First-principles data

1. TeSe₅ (space group C2): PBE+D3(BJ) lattice parameter a 14.15 Å, length of lattice vector b 8.180 Å, cell length c 5.278 Å, ρ_calc 5.681 g cm⁻³, mean distance to the closest neighbouring atom 2.489 Å, β angle of the conventional unit cell 90.14 °
2. Mo₄S₅SeTe₂ (space group P3m1), under 3 GPa: PBE+D3(BJ) average volume per atom 18.1 Å³ per atom
3. Ca₃CdO₄ (space group P4/mmm): r2SCAN+rVV10 ΔEf -2.80 eV/atom
4. WSnTe₄ (space group P6̄m2): rev-vdW-DF2 (remark: without LO-TO splitting) maximum zone-center phonon frequency (no LO-TO splitting) 229 1/cm
5. CdZn₄O₅ (space group R3m): SevenNet-0 (machine-learned potential) Voigt–Reuss–Hill shear modulus 30.54 GPa, E_VRH 84.46 GPa, elastic tensor component C11 170.9 GPa, elastic tensor component C12 92.70 GPa, elastic tensor component C13 86.54 GPa, elastic tensor component C33 208.0 GPa
6. SnSi₃C₂Ge₂ (space group P3m1): PET-MAD-S 1.6 (machine-learned potential) average volume per atom 16.9 Å³ per atom
7. Cr₃RuCN₃ (space group P3m1): GGA-PBEsol average volume per atom 8.4 Å³ per atom
8. TiNbRu₂ (space group Pmma): GGA-PBE lattice parameter a 4.423 Å, length of lattice vector b 3.079 Å, cell length c 8.973 Å, ρ_calc 9.319 g cm⁻³, mean distance to the closest neighbouring atom 2.646 Å, shortest bond length from Ru to its first coordination sphere 2.618 Å
9. Sr3Ru2O5Br2 (space group I4/mmm), -3% biaxial strain in the (001) plane: r²SCAN calculated Eg 0.00 eV
10. HfZr₄AlN₆ (space group Pm): GGA-PBEsol electronic DOS in a window of about ±0.4 eV centered on the Fermi energy 0.273 states/eV per atom
11. Pd (space group Fm3̄m): GGA-PBEsol electronic DOS in a window of about ±0.2 eV centered on the Fermi energy 2.138 states/eV per atom, ⟨vF⟩ 2.964 10⁵ m/s, Voigt–Reuss–Hill shear modulus 51.34 GPa, E_VRH 142.2 GPa, elastic tensor component C11 244.8 GPa, elastic tensor component C12 185.9 GPa [experiment: shear modulus 44 GPa (fcc), Young's modulus 117 GPa (cold worked), C11 227.1 GPa (fcc, 298 K), C12 177.1 GPa (single crystal, 293 K, ultrasonic)]
12. Ga3PAs2 (space group Imm2): PET-OMAD-S (machine-learned potential) (remark: without LO-TO splitting) maximum zone-center phonon frequency (no LO-TO splitting) 351 1/cm
13. Dy2MnSbO7 (space group Imma): PBE+U average volume per atom 12.5 Å³ per atom
14. Cd₂ZnSTe₂ (space group Imm2): LDA average volume per atom 27.4 Å³ per atom
15. Cd2SeTe (space group R3m): optB88-vdW lowest ω_opt(Γ) (< 0 if imaginary) 29.64 1/cm
16. CuBr₂ (space group C2/m): GFN1-xTB (tight binding) (remark: doubtful: it relaxed to a cell whose proportions differ from the given one's by over 8%) average volume per atom 24.1 Å³ per atom [experiment: volume 25.58 Å³/atom (293 K, diffraction)]